Calculated properties

With r2SCAN, we obtain for Fe3Al3Sn2 (P-1) a volume of 15.6 A^3/atom.
Calculations on MnCo5Al4 (P4/mmm) with r2SCAN yield a volume of 11.4 A^3/atom.
Measurements on ScRe2 (P63/mmc) find a volume of 17.23 Å³/atom (diffraction). Calculations on MgZn2-type ScRe2 with r2SCAN yield a volume of 17.1 A^3/atom.
Calculations on GdFeAl4 (P21/m) with r2SCAN yield a volume of 17.6 A^3/atom.
Calculations on KGeH2 (P1) with r2SCAN yield a volume of 19.7 A^3/atom.
With r2SCAN, we obtain for NaAg4F5 (I4/m) a volume of 13.7 A^3/atom.
With r2SCAN, we obtain for Ta2Be (I4/mcm) a volume of 14.7 A^3/atom.
Calculations on La3BiO6 (P21/m) with r2SCAN yield a volume of 16.2 A^3/atom.